[RPBE] zinc blende HgSe(110) surface, 4.4-Å-thick slab: calculated band-gap energy = 1.34 eV; vs experimental value: bulk HgSe (F-43m): band gap 0.0 eV (zero-gap material)
[HSE06] CdCl2-type CdBr2 (R-3m), sheet, 1 layer: calculated band-gap energy = 4.52 eV; vs experimental value: bulk CdBr2 (R-3m): optical gap 4.96 eV (lowest exciton absorption band)
[PBE] In4Te3S, sheet: calculated band-gap energy = 1.36 eV
[LDA] beta-HfNBr (R-3m), sheet, 2 layers: calculated band-gap energy = 1.81 eV
[PBE] MoB4 (Immm), (110) surface, 7.6 Å film: calculated band-gap energy = 0.00 eV
[PBE] rhombohedral SiSn(101̄1) surface (R3̄m, rhombohedral), 14.3 Å layer with hydrogen surface passivation: calculated band-gap energy = 0.00 eV
[LDA] orthorhombic tantalum niobium antimonide TaNbSb₂(100) surface (Imm2, orthorhombic), 5.5-Å-thick slab: calculated band-gap energy = 0.00 eV
[PBEsol] tetragonal GeO₄Si(100) surface (P4̄2₁m, tetragonal), 8.6-Å-thick slab: calculated band-gap energy = 2.97 eV
[HSE06+D3(BJ)-ATM] orthorhombic indium aluminum arsenide InAl₅As₆ (Pmm2, orthorhombic): calculated band-gap energy = 1.91 eV
[PBE0@PBE] GaAl2P3 (P3m1), (11-20) surface, 7.7 Å film: calculated band-gap energy = 2.64 eV
[HSE06] rhombohedral AgBrGaN(112̄0) surface (R3m, rhombohedral), 6.7-Å-thick slab: calculated band-gap energy = 1.93 eV
[HSE03] monoclinic BrINa₂O₆ (P2₁, monoclinic): calculated band-gap energy = 5.04 eV
[LDA (VWN)] Mo2C (Pbcn), (010) surface, 9.0 Å film: calculated band-gap energy = 0.00 eV; vs experimental value: bulk Mo2C (Pbcn): band gap 0 eV (a metal, no gap)
[vdW-DF-C09] monoclinic intermetallic NiAl(100) surface (C2/m, monoclinic), 10.7-Å-thick slab: calculated band-gap energy = 0.00 eV; vs experimental value: bulk NiAl (CsCl structure, Pm-3m): band gap 0 eV (metallic, no gap)
[HSE06@PBE] hexagonal gallium selenide GaSe (P6̄m2, hexagonal): calculated band-gap energy = 1.53 eV; vs experimental value: band gap 2.1 eV (layered bulk, photoluminescence)
[r2SCAN] orthorhombic intermetallic CoNiAl₂(100) surface (Pmma, orthorhombic), 8.1-Å-thick slab: calculated band-gap energy = 0.00 eV
[PBEsol] half-Heusler AuSnY (remark: doubtful: the gap is so narrow that the bands may be crossed or inverted): calculated band-gap energy = 0.06 eV
[HSE06] Sc2O3 (R-3c), (0001) surface, 4.8 Å film: calculated band-gap energy = 3.54 eV; vs experimental value: bulk Sc2O3 (cubic, Ia-3): band gap 6.0 eV
[HSE06@PBE] monoclinic hafnium zirconium oxide HfZrO₄(010) surface (P2₁/c, monoclinic), 7.3-Å-thick slab: calculated band-gap energy = 5.60 eV
[r2SCAN] tetragonal Cl₂CsI₂K₃ (I4/mmm, tetragonal): calculated band-gap energy = 4.89 eV
[PBEsol] SnGe3 (Fmm2): calculated band-gap energy = 0.00 eV
[HSE06@PBE] rh-In₂O₃(0001) surface, 7.2-Å-thick slab: calculated band-gap energy = 3.15 eV; vs experimental value: bulk In2O3 (corundum (α), R-3c): optical gap 3.7 eV
[HSEsol] ScInN2 (P4/mmm): calculated band-gap energy = 1.34 eV
[revPBE] In5As3Sb2 (Imm2), (100) surface, 9.0 Å film: calculated band-gap energy = 0.79 eV; vs experimental value: InAs0.6Sb0.4 (random alloy without CuPt ordering, F-43m): band gap 0.12 eV (film, 13 K, photoluminescence)